DFT results

When Ag3Au3Ge10P12 (space group C2) is calculated with Boltzmann equation in r2SCAN+rVV10, the r2SCAN BTE coherent share of κ_lat at 300 K is 58.48 %, the max-to-min anisotropy ratio of the phonon thermal conductivity at 300 K from r²SCAN BTE calculations is 1.13, the lowest principal lattice thermal conductivity at 300 K from the phonon Boltzmann equation with r2SCAN force constants is 0.51 W/mK, the average relative linewidth ⟨Γ/ω⟩ at 300 K from the r2SCAN phonon Boltzmann equation is 6.93 % and the r2SCAN BTE lattice thermal conductivity at 300 K, averaged over x, y and z is 0.54 W/mK.
When WSiTe (space group P4/nmm) is calculated with r2SCAN+D4, the theoretical density is 9.52 g cm⁻³, the energy relative to competing phases is 188 meV per atom and the density of states at the Fermi level is 0.35 per eV per atom.
We ran r2SCAN+rVV10 with independent particles and HSE06's gap, where absorption reaches 1 per μm on TiWMoO8 (space group P21) (gap: HSE06, wavelength: 589, thickness: 500) (remark: 0.35 eV above the gap) and found that its photon energy at which the absorption coefficient reaches 1 μm⁻¹ is 3.52 eV.
We ran r2SCAN with the gap of HSE06, with independent particles on Ba2BiAlS5 (space group Pnma) and found that its imaginary refractive index k of the film at 248 nm is 1.25 and its Re(ñ) of the film at 248 nm is 2.78.
When Na3NbO4 (space group C2/c) is calculated with r2SCAN+rVV10, the calculated band gap Eg is 4.56 eV.
When Ti4Fe5Sb4 (space group P-43m) (double counting: fixed, bands: r2scan, kelvin: 600) is calculated with r2SCAN+DMFT at 600 K with a fixed double counting, the resistivity change with the assumed scattering rate scaled by 0.1 is 60 %.
When V2B (space group P42/mnm) is calculated with r²SCAN, the magnetization M is 0.00 Bohr magnetons per atom.
We ran r2SCAN+rVV10 on TmAgTe2 (space group P-3m1) and found that its shear modulus G is 22 GPa and its modulus of elasticity is 59 GPa.
When BaCu2GeTe4 (space group Cc) (nonmagnetic calculation) is calculated with r2SCAN+rVV10, the theoretical density is 5.84 g cm⁻³, the E_coh per atom is 3.65 eV/atom and the density of states at the Fermi level is 0.013 per eV per atom.
As measured, SrO2 (I4/mmm) has a volume of 13.76 Å³/atom (diffraction). We ran r²SCAN on SrO2 (space group Pa-3) and found that its mean atomic volume is 15.9 Å³/atom.
When PbBi2 (space group P-3m1) is calculated with r2SCAN+rVV10, the magnetization M is 0.00 Bohr magnetons per atom.
When Cs5GeSb2As (space group Pnma) (temperature: 300) is calculated with r²SCAN, the phonon thermal conductivity along the c axis at 300 K from r2SCAN Boltzmann transport calculations is 0.21 W/mK.
We ran r2SCAN+rVV10 on the (101) face of Ti(NH3)2(CH4)F4·H2O (space group P1) and found that its E_surf is 0.18 J/m².
When CaLaO2 (space group I41/amd) is calculated with r²SCAN, the formation energy is -3.02 eV/atom.
When FeAsO4 (space group Cmmm) is calculated with r2SCAN+U, with HSE06's ε∞, the static εr is 18.2.
When ordered CdSb0.5P1.5 (space group P41) (temperature: 300) is calculated with Boltzmann equation in PET-MAD, on a structure that the potential relaxed and DFT didn't, the average κL at 300 K (MLIP, BTE) is 2.55 W/mK, the BTE-calculated κ_latt in the direction of easiest heat flow at 300 K (ML interatomic potential) is 2.56 W/mK, the smallest principal value of the MLIP-based BTE lattice thermal conductivity tensor at 300 K is 2.52 W/mK, the max/min LTC anisotropy at 300 K (MLIP-BTE) is 1.02, the MLIP-BTE average κ_lat at 300 K with no isotope scattering is 2.57 W/mK and the MLIP-BTE average phonon linewidth normalized by frequency at 300 K is 1.73 %.